{"compound": "NbO(AsO4)", "space_group": "Pnma", "method": "r²SCAN", "density [g/cm³]": 4.14, "cohesive energy [eV/atom]": 5.46}
{"compound": "TiVO₄", "space_group": "P2₁/m", "method": "r2SCAN+rVV10", "density [g/cm³]": 4.06, "energy above competing phases [meV/atom]": 34, "cohesive energy [eV/atom]": 6.54}
{"compound": "Hf₃Ge", "space_group": "P4₂/n", "system": "(100) slab", "method": "r²SCAN", "work function [eV]": 3.6}
{"compound": "Ti₄V₄Re₂O₂₅", "space_group": "P1̄", "method": "HSE06", "theoretical least direct gap [eV]": 4.25, "theoretical band gap with spin-orbit coupling [eV]": 4.24}
{"compound": "PtSiSb", "space_group": "Pbca", "system": "(100) slab", "method": "r²SCAN", "surface energy [J/m²]": 1.3}
{"compound": "Sr₂GaSbO₆", "space_group": "I4/m", "method": "HSEsol", "formation energy [eV per atom]": -2.4}
{"compound": "Ta3Ir4Al2Sb3", "space_group": "P-42m", "system": "(110) surface", "method": "r2SCAN+rVV10", "surface energy [J/m²]": 2.2}
{"compound": "ZnTi(BO₃)₂", "space_group": "R3̄", "method": "r²SCAN", "volume [Å³ per atom]": 9}
{"compound": "NbReO₆", "space_group": "P2₁", "method": "r2SCAN+rVV10", "volume [Å³ per atom]": 13}
{"compound": "LaNb7O12", "space_group": "P21/c", "method": "r²SCAN", "net magnetic moment [μB per atom]": 0.0}
{"compound": "Ti2OsIr2Ge2", "space_group": "I-42d", "method": "r²SCAN", "net magnetic moment [μB per atom]": 0.0}
{"compound": "Zr₃NiPt₂In₂Sb", "space_group": "Imm2", "method": "r²SCAN", "shear modulus [GPa]": 54, "Young's modulus [GPa]": 143}
{"compound": "Ce₂Y₂O₇", "space_group": "Fd3̄m", "method": "r2SCAN+rVV10", "formation energy [eV per atom]": -3.7}
{"compound": "InAl3N4", "space_group": "Pmn21", "method": "HSE06", "theoretical least direct gap [eV]": 3.92, "theoretical band gap with spin-orbit coupling [eV]": 3.92}
{"compound": "MoB", "space_group": "Pnma", "system": "(210) slab", "method": "r²SCAN", "surface energy [J/m²]": 2.5}
{"compound": "MgAu₂InSn₂", "space_group": "P4̄m2", "system": "Hᵢ center", "method": "r²SCAN", "binding energy of one added H atom [eV]": -0.94, "volume that one added H atom takes up [Å³]": 8.1, "change of the cell's net moment with one H atom added [μB]": 0.00}
{"compound": "Ba₂Sr₂Hf₃Nb₄O₁₅", "space_group": "P2₁/c", "system": "(100) slab", "method": "r²SCAN", "surface energy [J/m²]": 1.1}
{"compound": "CsRbTe3", "space_group": "Cmc21", "method": "HSE06", "theoretical least direct gap [eV]": 1.15}
{"compound": "MgNiSiO₄", "space_group": "Imma", "method": "r2SCAN+U", "volume [Å³ per atom]": 10}
{"compound": "NbMo2C2O2", "space_group": "P-3m1", "method": "r²SCAN", "volume [Å³ per atom]": 11}
{"compound": "Sc₄NbC₄", "space_group": "C2/m", "method": "r²SCAN", "volume [Å³ per atom]": 14}
{"compound": "GaTeCl", "space_group": "Pca2₁", "system": "(010) slab", "method": "r2SCAN+rVV10", "surface energy [J/m²]": 0.1}
{"compound": "Hf₄Cd₃PbN₂", "space_group": "P3̄m1", "system": "(0001) slab, slab: large", "method": "r²SCAN", "adsorption energy of O by r2SCAN [eV]": 0.59}
{"compound": "Be₂PoTe", "space_group": "P4̄m2", "method": "r²SCAN", "formation energy [eV per atom]": -0.3}
{"compound": "Bi₃Se₄", "space_group": "R3̄m", "method": "r2SCAN+D4", "density [g/cm³]": 7.62, "energy above competing phases [meV/atom]": 78, "states at Fermi level [per eV per atom]": 0.38}
{"compound": "MnTi₃O₆", "space_group": "R3̄", "method": "r²SCAN", "volume [Å³ per atom]": 11}
{"compound": "Lu2MgSiO6", "space_group": "P21/c", "method": "HSE06", "theoretical band gap [eV]": 7.7}
{"compound": "ThZr₂N₄", "space_group": "Cmcm", "method": "r²SCAN", "formation energy [eV per atom]": -1.8}
{"compound": "hexagonal antiperovskite Ba₃SbN", "system": "(112̄0) slab", "method": "r²SCAN", "surface energy [J/m²]": 0.6}
{"compound": "Gd2Mn2O7", "space_group": "Fd-3m", "system": "ion: Cu, by: interstitial, directions: 1", "method": "r2SCAN (on a learned potential's structures, which DFT didn't relax again where its forces were small, with any size correction from that potential's own relaxations)", "migration barrier for interstitial Cu along the easiest path [eV]": 1.80}
{"compound": "AgMg₈Cd₇Te₁₆", "space_group": "Pm", "method": "r²SCAN", "formation energy [eV per atom]": -0.8}
{"compound": "NiTe₂", "space_group": "P6₃/mmc", "method": "r²SCAN", "theoretical band gap [eV]": 0.0, "lab value": "NiTe2 (P-3m1): band gap 0 eV (a metal, no gap)"}